Calculated properties

Formula & Symmetry & System & Theory & Remark & Result & measured \\
\hline
Na$_2$ZnSn$_2$S$_6$ & Fdd2 & geometry optimized at the r²SCAN+rVV10 level & evGW0 & - & computed band gap 3.63 eV & band gap = 2.71 eV (orthorhombic) \\
BaFeF4 & Cmc21 & - & PBE0 & in its own antiferromagnetic order & net moment 0.00 μB per atom & - \\
1T-PtS2 & P-3m1 & - & PBE+D3 & - & volume 17.3 Å³ per atom & volume = 18.26 Å³/atom (diffraction) \\
zinc-blende ZnS & - & at the r2SCAN geometry & r2SCAN with independent particles and HSE06's gap, where absorption reaches 1 per μm & - & computed optical gap 3.40 eV & band gap = 3.6 eV (sphalerite) \\
NiTa2O6 & P42/mnm & - & r2SCAN meta-GGA & - & energy of formation -2.69 eV per atom & - \\
hercynite (FeAl$_2$O$_4$) & - & - & rVV10 & in its own antiferromagnetic order & net moment 0.00 μB per atom & - \\
tetragonal CsO$_2$ & - & - & DFT-LDA & - & volume 20.6 Å³ per atom & volume = 24.55 Å³/atom (diffraction) \\
PbO & P4/nmm & - & BLYP & it relaxed far from the starting structure & electronic permittivity 2.64 & - \\
spinel CdIn$_2$S$_4$ & - & - & r2SCAN+D3 & - & energy of formation -0.83 eV per atom & - \\
LaSbS2Br2 & P21/c & - & PBE0 & - & computed band gap 3.88 eV & - \\
scheelite-type BaMoO$_4$ & I4$_1$/a & - & HSEsol & - & lattice constant a 5.559 Å; lattice constant c 12.590 Å & a = 5.58, c = 12.82 Å (tetragonal) \\
cubic SiP$_2$O$_7$ & Pa$\bar{3}$ & - & revPBE+D3 & - & lattice constant a 7.680 Å & a = 7.475 Å (cubic) \\